{"compound": "In2Si2O7", "space_group": "C2/m", "system": "+2% uniaxial strain along [001]", "method": "hybrid DFT (HSE06)", "remark": "without LO-TO splitting", "maximum zone-center phonon frequency (no LO-TO splitting) [cm^-1]": 1148, "measured": "unstrained In2Si2O7 (C2/m): highest zone-centre phonon 1175 cm⁻¹ (infrared spectroscopy)"}
{"compound": "Cd3Be4S6Se", "space_group": "R3m, rhombohedral", "method": "DFT (r2SCAN)", "remark": "without LO-TO splitting", "maximum zone-center phonon frequency (no LO-TO splitting) [cm^-1]": 641}
{"compound": "As4Se3", "space_group": "R-3m, rhombohedral", "system": "at 6 GPa", "method": "rVV10", "remark": "without LO-TO splitting", "maximum zone-center phonon frequency (no LO-TO splitting) [cm^-1]": 262}
{"compound": "Mg2Y6Ga3Si", "space_group": "I4mm", "system": "-1.6% biaxial strain in the (001) plane", "method": "DFT-PBEsol", "remark": "without LO-TO splitting", "maximum zone-center phonon frequency (no LO-TO splitting) [cm^-1]": 243}
{"compound": "CaIn2SnO6", "space_group": "R3, rhombohedral", "method": "PET-OMat-S (machine-learned potential)", "remark": "without LO-TO splitting", "maximum zone-center phonon frequency (no LO-TO splitting) [cm^-1]": 571}
{"compound": "In5AlP5As", "space_group": "P3m1, trigonal", "method": "DFT-PBEsol", "remark": "without LO-TO splitting", "maximum zone-center phonon frequency (no LO-TO splitting) [cm^-1]": 430}
{"compound": "CsIBr6", "space_group": "R-3m", "method": "DFT-PBEsol", "remark": "without LO-TO splitting", "maximum zone-center phonon frequency (no LO-TO splitting) [cm^-1]": 188}
{"compound": "SrRu2Ga3", "space_group": "P6/mmm, hexagonal", "method": "hybrid DFT (HSE06)", "remark": "without LO-TO splitting", "maximum zone-center phonon frequency (no LO-TO splitting) [cm^-1]": 249}
{"compound": "Nb2Pt", "space_group": "I4/mcm, tetragonal", "system": "+1.6% biaxial strain in the (001) plane", "method": "PET-MAD-S 1.6 (machine-learned potential)", "remark": "without LO-TO splitting", "maximum zone-center phonon frequency (no LO-TO splitting) [cm^-1]": 265}
{"compound": "HfSi2GeO8", "space_group": "Cmmm, orthorhombic", "method": "DFT-PBEsol", "remark": "without LO-TO splitting", "maximum zone-center phonon frequency (no LO-TO splitting) [cm^-1]": 887}
{"compound": "MgNaAgSnS4", "space_group": "I-4", "system": "+2.4% uniaxial strain along [001], other dimensions held", "method": "DFT-PBEsol", "remark": "without LO-TO splitting", "maximum zone-center phonon frequency (no LO-TO splitting) [cm^-1]": 334}
{"compound": "PbTl2Se2O8", "space_group": "R-3m, rhombohedral", "method": "DFT (r2SCAN)", "remark": "without LO-TO splitting", "maximum zone-center phonon frequency (no LO-TO splitting) [cm^-1]": 871}
{"compound": "WV3C4", "space_group": "Amm2, orthorhombic", "method": "DFT-PBEsol", "remark": "without LO-TO splitting", "maximum zone-center phonon frequency (no LO-TO splitting) [cm^-1]": 710}
{"compound": "Sc2InYN4", "space_group": "R3m, rhombohedral", "method": "PET-OMat-S (machine-learned potential)", "remark": "without LO-TO splitting", "maximum zone-center phonon frequency (no LO-TO splitting) [cm^-1]": 600}
{"compound": "TaAu", "space_group": "P4/nmm, tetragonal", "system": "on the lattice of TaPt", "method": "PET-OMat-S (machine-learned potential)", "remark": "without LO-TO splitting", "maximum zone-center phonon frequency (no LO-TO splitting) [cm^-1]": 160}
{"compound": "Y3GaO6", "space_group": "Cmc21", "system": "at 12 GPa", "method": "DFT (r2SCAN)", "remark": "without LO-TO splitting", "maximum zone-center phonon frequency (no LO-TO splitting) [cm^-1]": 715}
{"compound": "Ag2PbCl4", "space_group": "C2/m, monoclinic", "system": "on the lattice of Ag2PbBr4", "method": "DFT-PBEsol", "remark": "without LO-TO splitting", "maximum zone-center phonon frequency (no LO-TO splitting) [cm^-1]": 211}
{"compound": "SrCu2SiS4", "space_group": "I-42m", "method": "PET-OMAD-S (machine-learned potential)", "remark": "without LO-TO splitting", "maximum zone-center phonon frequency (no LO-TO splitting) [cm^-1]": 516}
{"compound": "HfTi4S10", "space_group": "C2/m, monoclinic", "system": "+0.8% biaxial strain in the (001) plane", "method": "rVV10", "remark": "without LO-TO splitting", "maximum zone-center phonon frequency (no LO-TO splitting) [cm^-1]": 347}
{"compound": "WVSi2C4", "space_group": "P3m1", "method": "DFT (r2SCAN)", "remark": "without LO-TO splitting", "maximum zone-center phonon frequency (no LO-TO splitting) [cm^-1]": 801}
{"compound": "Hf3Te2", "space_group": "I4/mmm", "method": "vdW-DF-C09", "remark": "without LO-TO splitting", "maximum zone-center phonon frequency (no LO-TO splitting) [cm^-1]": 165}
{"compound": "AgInTe2", "space_group": "P-4m2, tetragonal", "method": "DFT-PBEsol", "remark": "without LO-TO splitting", "maximum zone-center phonon frequency (no LO-TO splitting) [cm^-1]": 171, "measured": "AgInTe2 (I-42d): highest zone-centre phonon 168 cm⁻¹ (far-infrared reflectivity)"}
{"compound": "BaPdZn2Si", "space_group": "I4mm, tetragonal", "system": "+3% shear strain between [110] and [001]", "method": "SevenNet-l3i5 (machine-learned potential)", "remark": "without LO-TO splitting", "maximum zone-center phonon frequency (no LO-TO splitting) [cm^-1]": 230}
{"compound": "Zn4SSe2Te", "space_group": "Pmm2, orthorhombic", "system": "+3.6% shear strain between [100] and [010]", "method": "PET-MAD-S 1.6 (machine-learned potential)", "remark": "without LO-TO splitting", "maximum zone-center phonon frequency (no LO-TO splitting) [cm^-1]": 290}